| formula | space group | system | observed | method | remark | result |
|---|---|---|---|---|---|---|
| monoclinic Nb2PSbS2 | Cm | - | - | AM05 | - | calculated band gap 0.00 eV |
| monoclinic Ga4PAsBiSb | Cm | superlattice period 2 + 2 | - | r2SCAN | doubtful: the k-mesh, or the interpolation on it, may be too coarse | density of states within about 0.4 eV of the Fermi level 0.057 states/eV per atom |
| hexagonal CoPd | P-6m2 | - | - | PBE | - | energy of formation 0.10 eV/atom |
| orthorhombic Ga2AlInSb4 | Pmm2 | superlattice period 1 + 1 | - | LAK | - | mean electron mass 0.02 m_e |
| PtSSe | - | atomically thin sheet, parallel bilayer, Se-on-Se stacking | - | PET-OMat-S+D3(BJ) (machine-learned potential) | - | binding energy of the two layers 0.613 J/m² |
| chalcopyrite AgInSe2 | - | - | formation enthalpy -241.8 kJ/mol | LDA | doubtful: it includes the strain energy of another functional's geometry | energy of formation -0.32 eV/atom |
| MoWSSe3 | P3m1 | 1 + 1 superlattice | - | PBE+D3(BJ) | - | calculated band gap 0.69 eV |
| trigonal Al3SbAs2 | P3m1 | - | - | PET-OMAD-S (machine-learned potential) | - | elastic constant C44 29.76 GPa; highest zone-centre vibration of the computed cell 354.1 cm⁻¹ |
| SnSTe | - | sheet, two layers, turned 180°, Te over S | - | r2SCAN+D3(BJ) | - | density of states within about 0.2 eV of the Fermi level 0.289 states/eV per atom; binding energy of the two layers 0.192 J/m² |
| monoclinic Ca2SrMgSi2 | P2_1/c | superlattice period 2 + 2 | - | PET-OMat-S+D3(BJ) (machine-learned potential) | - | bulk modulus 36 GPa |
| monoclinic TaNbTiCN2 | Pm | superlattice period 1 + 1 | - | r2SCAN | - | volume 11.3 Å³/atom |
| rhombohedral TaW3 | R-3m | - | - | revTPSS | doubtful: it includes the strain energy of another functional's geometry | energy of formation -0.08 eV/atom |
| tetragonal AlInGa2As4 | P-4m2 | superlattice period 2 + 2 | - | MACE-MPA-0 (machine-learned potential) | - | volume 25.1 Å³/atom |
| NaNbO3 | R3c | - | a = 5.486, c = 13.73 Å (84 K, diffraction); NaNbO3 (natroniobite): density 4.4 g/cm³ (natural mineral) | PBE | - | density 4.413 g/cm³; mean distance to the nearest neighbour 2.003 Å; lattice constant a 5.544 Å; lattice constant c 13.90 Å; mean distance from Na to its 6 nearest neighbours 2.499 Å |
| W6ReMo | P2/m | 2 + 2 superlattice | - | PW91 | - | volume 16.0 Å³/atom |
| tetragonal Ni2GeAl | P4/mmm | - | - | MACE-MPA-0 (machine-learned potential) | doubtful: it relaxed to a cell whose proportions differ from the given one's by over 8% | bulk modulus 156 GPa |
| Co2PtCu | P2/m | - | - | SevenNet-l3i5 (machine-learned potential) | - | volume 12.5 Å³/atom |
| cubic Be4CuCd | F-43m | - | - | PBE | - | lattice constant a 6.322 Å; density 5.574 g/cm³; mean distance to the nearest neighbour 2.348 Å; mean distance from Cd to its 16 nearest neighbours 2.652 Å |
| trigonal SnPtSSeTe2 | P3m1 | superlattice period 1 + 1 | - | PW91 | - | density of states within about 0.4 eV of the Fermi level 0.400 states/eV per atom |
| rock-salt CdSe | - | - | CdSe (P63mc): density 5.74 g/cm³ (300 K) | PBE | - | density 6.712 g/cm³; mean distance to the nearest neighbour 2.871 Å; lattice constant a 5.743 Å; mean distance from Se to its 6 nearest neighbours 2.871 Å |
| trigonal TiAu | P-3m1 | superlattice period 4 + 4 | TiAu (Pm-3m): volume 17.23 Å³/atom (diffraction) | PBE | - | volume 17.7 Å³/atom |
| GaSbSe3 | Cc | - | - | PBE | - | mean distance from Ga to its 3 nearest neighbours 2.437 Å |
| hexagonal In2MnAlO6 | P-6m2 | superlattice period 1 + 1 | - | PBEsol | - | volume 11.2 Å³/atom |
| tetragonal Ti2FeNiSn2 | P-4m2 | superlattice period 1 + 1 | - | LDA | - | density of states within about 0.4 eV of the Fermi level 0.999 states/eV per atom; spin polarisation near the Fermi level -30.11 %; largest spin moment on one atom 1.144 μB |
| BiSbSe2Te | - | atomically thin sheet, two monolayers stacked with a 180° twist, selenium above antimony | - | PBE0@PBE | - | calculated band gap 1.51 eV |
| tetragonal Zn4TeSeS2 | P-4m2 | superlattice period 1 + 1 | - | Stillinger-Weber (force field) | - | elastic constant C44 40.72 GPa; Poisson's ratio (Hill average) 0.328; longitudinal speed of sound in a polycrystal 5.343 km/s; transverse speed of sound in a polycrystal 2.704 km/s; elastic Debye temperature 317.5 K |
| tetragonal BaSrF4 | P4/nmm | superlattice period 2 + 2 | - | PET-MAD-S 1.6+D3(BJ) (machine-learned potential) | - | energy of formation -4.27 eV/atom |
| rhombohedral Li2TaNbO6 | R3 | superlattice period 2 + 2 | - | r2SCAN | doubtful | mean electron mass 1.31 m_e |
| orthorhombic Fe2CoPt3NiRh | Pmm2 | superlattice period 1 + 1 | - | PBE | - | net moment 1.27 μB/atom |
| orthorhombic InAlP2 | Pmc2_1 | - | Al0.5In0.5P (alloy, F-43m): smallest direct gap 2.61 eV (film, 6e+17 carriers per cm³, p-type cladding layer in laser structure, photoreflectance) | HSE06@PBE | - | calculated band gap 2.20 eV |
| tetragonal NiPdAgSn | P4/nmm | superlattice period 1 + 1 | - | r2SCAN | doubtful: it includes the strain energy of another functional's geometry | energy of formation -0.17 eV/atom |
| monoclinic Na6ZnSn2 | C2/m | - | - | PBE | - | mean distance from Sn to its nearest neighbour 2.607 Å |